Calculated properties

Compound; Symmetry; Case; Method; Remark; Result; experiment
B20 AlPt; -; Bi-for-Pt substitution, sublattice concentration 1/16; PBEsol; -; mean density of states in a window of roughly ±0.4 eV centred on EF 0.239 states/eV per atom; -
In8P6AsSb; Pm; neutral P vacancy (site 2 of 6), 32-atom cell, from the pure elements; BLYP+D3; doubtful: it includes the strain energy of another functional's geometry; E_form 1.65 eV; -
Pd2Ag7; P-31m; (10-10) surface, 12.8 Å film; PBEsol; -; work function Φ 4.54 eV; -
ZnAuSrSi₂; I-4m2; -; r²SCAN; -; mean density of states in a window of roughly ±0.2 eV centred on EF 0.220 states/eV per atom; -
YGa3Al2; P-3m1; neutral Y vacancy, 36-atom cell, from the pure elements; HSE06; doubtful: it includes the strain energy of another functional's geometry; E_form 3.70 eV; -
MnCo3Ga2; P4/mmm; -; PBEsol; -; calculated Eg 0.00 eV; -
β-silver gallate(010) surface; -; 14.2 Å thick film; PBEsol+D3(BJ); -; IP 5.92 eV; -
In₆P₂As₃Sb; P-4m2; neutral In monovacancy (site 2 of 3), supercell size: 24 atoms; r²SCAN; -; calculated energy separation between the highest filled and lowest empty states 0.000 eV; -
Sc2WBiO8; Cmmm; N substituting for O (next to 2 Sc and 1 W), 1 in 16; PBEsol; -; mean density of states in a window of roughly ±0.4 eV centred on EF 0.182 states/eV per atom; -
InMn₃Ti₅; Imm2; -; BEEF-vdW; doubtful: it includes the strain energy of another functional's geometry; formation energy per atom -0.12 eV/atom; -
AuPd₄Ca₅(101) surface; P4/mmm; 13.7 Å thick film; HISS; -; mean density of states in a window of roughly ±0.2 eV centred on EF 0.370 states/eV per atom; -
NbCuO₃; P2₁/c; -; r²SCAN; -; mean atomic volume 11.1 Å³/atom; NbCuO3 (C2/m): volume 13.54 Å³/atom (diffraction)